## MgGa2Te4 (I-4)
an optimally tuned hybrid with spin-orbit coupling results
calculated band-gap energy: 2.2 eV

## wurtzite MgTe
r2SCAN results
modulus of elasticity in shear: 13 GPa
Young's modulus: 35 GPa

## Ca7AgV8O16 (C2)
r2SCAN results
remark: the magnetic order is undecided
net magnetic moment μ: 0.0 Bohr magnetons per atom

## Cu2ZrSe3 (C2/m)
HSE06 results
mean atomic volume: 21 Å³ per atom

## TiS2 (P-3m1), (0001) facet
r2SCAN results
specific surface energy: 0.0 J m-2

## β-YAl3 (R-3m)
r2SCAN results
net magnetic moment μ: 0.0 Bohr magnetons per atom

## Ho3GaO6 (Cmc2_1), (110) facet
r2SCAN results
remark: 4f levels left out
ionisation energy: 5.7 eV

## Ba2GeN (P2_1/c)
r2SCAN results
bulk modulus: 26 GPa

## YAlC (Cmcm)
r2SCAN results
density ρ: 4.32 g/cm3
energy above the lowest-energy combination of other phases: 5 meV per atom
cohesive energy: 5.62 eV/atom
total DOS at the Fermi energy: 0.12 per eV per atom

## MoO2(NO3)2 (P21/c)
GLLB-SC results
calculated difference between the direct and fundamental band gaps (GLLB-SC): 0.00 eV

## Ba2ZnO3 (C2/c), (100) surface
r2SCAN results
specific surface energy: 0.7 J m-2

## Ho5Co2Bi (I4/mcm)
r²SCAN+rVV10 results
bulk modulus: 60 GPa

## Ba2VO4 (P2_1/c), (011) facet
r2SCAN results
specific surface energy: 0.6 J m-2

## MgGa2SnN4 (I-42m)
DD-r²SCANH with spin-orbit coupling results
calculated band-gap energy: 2.8 eV

## Gd2SBr2 (R-3m)
HSE06 results
calculated band-gap energy: 0.0 eV

## Bi2S3 (R-3m)
HSE06+D3 results
mean atomic volume: 25 Å³ per atom
observed: Bi2S3 (Pnma): volume = 24.91 Å³/atom (diffraction)

## MgP2 (Pna2_1), titanium incorporated on the phosphorus sublattice (Ti(P))
the study of a defect (r²SCAN, along one configuration coordinate) results
FWHM of the defect emission band at 300 K: 0.27 eV
defect Huang-Rhys factor S: 8.3

## Pa2SnSb3 (P-4m2)
r2SCAN results
net magnetic moment μ: 0.0 Bohr magnetons per atom

## SrTeO4 (Pbcn)
r²SCAN+rVV10 results
net magnetic moment μ: 0.0 Bohr magnetons per atom

## Ba2MgO3 (C2/c)
DD-RSH-CAM with spin-orbit coupling results
calculated DD-RSH-CAM direct–fundamental gap difference E_g,dir − E_g: 0.00 eV

## In3SbO7 (Cmcm)
HSE06 results
formation energy: -1.5 eV/atom

## Sr7Zr8Sb(BO3)16 (P-1)
PBEsol results
bulk modulus: 105 GPa

## BaSrCeBiO6 (P-1), (112) facet
r²SCAN+rVV10 results
ionisation energy: 5.1 eV

## LiSbSe2 (Pnma)
r²SCAN+rVV10 results
formation energy: -0.7 eV/atom